Computed values

HSE06 gives monoclinic GeSiCSn (space group Cc) (external pressure of 2.5 GPa) a lattice constant a of 7.439 Å, a b lattice parameter of 7.440 Å, a cell length c of 6.112 Å, a mass density of 5.536 g cm⁻³, a ⟨dNN⟩ of 2.101 Å and a minimum first-shell distance around Si of 1.909 Å.

r2SCAN predicts that orthorhombic Zr2P2TeSe (space group Imm2) has a lattice constant a of 3.613 Å, a b lattice parameter of 5.153 Å, a cell length c of 13.26 Å, a mass density of 6.068 g cm⁻³ and a ⟨dNN⟩ of 2.660 Å.

In the lab, VInO4 (Cmcm) shows a = 5.758, b = 8.53, c = 6.587 Å (powder X-ray diffraction, on the paper's own axes). In the lab, unstrained VInO4 (phase not stated) shows a density of 4.61 g/cm³ (crystalline phase). r2SCAN gives orthorhombic VInO4 (under uniaxial strain of +1.6% in the [100] direction) a lattice constant a of 5.837 Å, a b lattice parameter of 8.453 Å, a cell length c of 6.606 Å, a mass density of 4.682 g cm⁻³, a ⟨dNN⟩ of 1.778 Å and a minimum first-shell distance around V of 1.658 Å.

In experiments on unstrained SnZnCu2S4 (tetragonal), the density is 4.55 g/cm³ (calculated from X-ray cell). r2SCAN predicts that primitive-mixed CuAu SnZnCu2S4 (-2.4% isotropic strain within the (001) plane) has a lattice constant a of 5.276 Å, a cell length c of 5.584 Å, a mass density of 4.694 g cm⁻³, a ⟨dNN⟩ of 2.308 Å, a minimum first-shell distance around Sn of 2.430 Å and a maximum first-shell bond length around tin of 2.430 Å.

r2SCAN predicts that tetragonal NiRh4 (space group I4/m) has a lattice constant a of 5.926 Å, a cell length c of 3.741 Å, a mass density of 11.89 g cm⁻³, a ⟨dNN⟩ of 2.632 Å, a minimum first-shell distance around Ni of 2.642 Å and a maximum first-shell bond length around nickel of 2.647 Å.

HSE06 predicts that LiSr2AgO4 (space group P4/mmm) (+1.5% uniaxial strain along [001]) has a lattice constant a of 5.692 Å, a cell length c of 3.451 Å, a mass density of 5.258 g cm⁻³, a ⟨dNN⟩ of 2.160 Å, a minimum first-shell distance around Li of 2.036 Å and a maximum first-shell bond length around lithium of 2.036 Å.

r2SCAN predicts that tetragonal AlNaI4 (space group I-4) has a lattice constant a of 7.195 Å, a mass density of 3.255 g cm⁻³ and a ⟨dNN⟩ of 2.646 Å.

Experimentally, GaN (F-43m) has a = 4.5 Å (zincblende, 298 K) and a density of 6.095 g/cm³ (zincblende). r2SCAN gives zinc-blende GaN (space group F-43m) a lattice constant a of 4.506 Å, a mass density of 6.078 g cm⁻³, a ⟨dNN⟩ of 1.951 Å, a minimum first-shell distance around Ga of 1.951 Å and a maximum first-shell bond length around gallium of 1.951 Å.

HSE06 gives rhombohedral GaVF6 (space group R-3) (+0.75% isotropic strain within the (0001) plane) a lattice constant a of 5.216 Å, a cell length c of 13.19 Å, a mass density of 3.761 g cm⁻³, a ⟨dNN⟩ of 1.898 Å, a minimum first-shell distance around F of 1.892 Å and a maximum first-shell bond length around fluorine of 1.939 Å.

Measurements on NbKO3 (Amm2) find a = 3.971, b = 5.697, c = 5.72 Å (diffraction, on the paper's own axes). Measurements on unstrained NbKO3 (orthorhombic, Amm2) find a density of 4.621 g/cm³ (single crystal). r2SCAN predicts that orthorhombic perovskite NbKO3 (-0.8% isotropic strain within the (010) plane) has a lattice constant a of 3.934 Å, a b lattice parameter of 5.743 Å, a cell length c of 5.696 Å, a mass density of 4.645 g cm⁻³, a ⟨dNN⟩ of 2.063 Å and a minimum first-shell distance around O of 1.874 Å.

r2SCAN gives tetragonal TaKN2 (space group I-42d) a lattice constant a of 5.833 Å, a cell length c of 8.629 Å, a mass density of 5.612 g cm⁻³ and a ⟨dNN⟩ of 2.172 Å.

r2SCAN predicts that orthorhombic ZnRhMg (space group Amm2) (+2% isotropic strain within the (100) plane) has a lattice constant a of 4.208 Å, a b lattice parameter of 3.156 Å, a cell length c of 13.51 Å, a mass density of 7.127 g cm⁻³, a ⟨dNN⟩ of 2.669 Å and a minimum first-shell distance around Zn of 2.655 Å.